compound; symmetry; system; measured; theory; theoretical band gap Eg [eV]
Li2O; Pnma; -; Li2O (Fm-3m): optical gap 6.6 eV (optical absorption); HSE06; 7.41
ZrTa₂C; Cmmm; +2% biaxial strain in the (001) plane; -; HSE06; 0.00
Zn₂SiGeSe₆; R3; -1.5% uniaxial strain along [0001]; -; r2SCAN+D3(BJ); 0.59
rock-salt indium(III) arsenide; -; -3% uniaxial strain along [110]; unstrained InAs (F-43m): band gap 0.35 eV (bulk); HISS; 0.00